Simulation summary

crystal, space group, system, theory, remark, result, measured
Bi3SbTe6, "Pm, monoclinic", "two-dimensional crystal, number of layers: 1", PBE+D3(BJ), doubtful, cleaving energy 0.41 J m⁻², -
zinc-blende ZnO, -, "neutral native O interstitial (O_i), supercell size: 32 atoms, chemical potential limit: O-rich", MACE-MPA-0 (machine-learned potential), -, defect formation energy 1.78 eV, -
Si3C2Ge, "I-4m2, tetragonal", -, PBEsol, -, E_f 0.15 eV/atom, -
tungsten molybdenum silicide (WMoSi4), "Cmme, orthorhombic", "substitutional Ge impurity at the Si site (Ge_Si) (next to 1 Mo, 5 Si and 4 W), 4.17% Ge doping", PBEsol, -, a 4.529 angstrom; unit cell dimension b 7.835 angstrom; c-axis lattice parameter 9.061 angstrom; mean dopant-site bond length (CN = 10) 2.638 angstrom; ΔV_atom/V_atom 0.462 %, -
Hf2CrCN2, I4mm, -, PBE, -, electronic DOS in a window of about ±0.4 eV centered on the Fermi energy 0.259 states/eV per atom; degree of spin polarisation around EF 4.93 %; maximum atom-resolved spin moment 2.267 Bohr magnetons, -
rhombohedral BN, -, "two-dimensional crystal, N = 2 layers", rSCAN, doubtful, conduction band minimum below the vacuum level 1.03 eV, "BN (cubic, F-43m): electron affinity = -0.3 eV"
In2Si2O7, C2/m, "Sb substituting for Si, 1 in 6", PBEsol, -, total spin magnetic moment of the cell 0.926 Bohr magnetons; maximum atom-resolved spin moment 0.168 Bohr magnetons, -
InSe, R3m, "sheet, 1 layer", PBE+D3(BJ), -, theoretical electronic band gap 1.68 eV, "InSe (R3m): optical gap = 2.84 eV (nanostructure, 1 layer, 300 K, Photoluminescence)"
BiSbSeTe2, -, "neutral Sb vacancy (V_Sb) (next to 1 Se and 5 Te) in a sheet, 20 atoms per supercell", PBE, -, theoretical width of the largest electronic gap close to EF 0.545 eV; theoretical highest occupied to lowest unoccupied eigenvalue gap 0.000 eV, -
Zn5S3Se2, "Cm, monoclinic", "substitutional Cl impurity at the S site (Cl_S) (site 2 of 3), 1 out of 9", PBEsol, -, a 6.754 angstrom; unit cell dimension b 3.899 angstrom; c-axis lattice parameter 16.07 angstrom; mean dopant-site bond length (CN = 4) 2.559 angstrom; ΔV_atom/V_atom 2.542 %, -
W2MoS4Se2, -, two-dimensional crystal, revTPSS, -, effective mass of electrons 0.45 m_0, -
Rh, -, "(110)-oriented film, around 8 Å in thickness", PBEsol, -, a 2.672 angstrom; unit cell dimension b 3.779 angstrom; mean distance to the closest neighbouring atom 2.576 angstrom; vertical height h between the lowest and highest atoms 6.472 angstrom, -
ZrGeTe, "P4/nmm, tetragonal", "(100)-oriented surface, slab thickness = 15.5 Å", WC, doubtful: it includes the strain energy of another functional's geometry, specific surface energy 1.33 J m⁻², -
Ca4BiSbO, "Cmcm, orthorhombic", -, r2SCAN, -, effective mass of electrons 0.24 m_0, -
InAlAs2, P-3m1, -, vdW-DF-C09, -, electronic DOS in a window of about ±0.4 eV centered on the Fermi energy 0.380 states/eV per atom, -
SiS2, -, "(110)-oriented film, approx. thickness 10 Å, Te instead of the outermost S", PBE, -, ionization potential 5.78 eV, -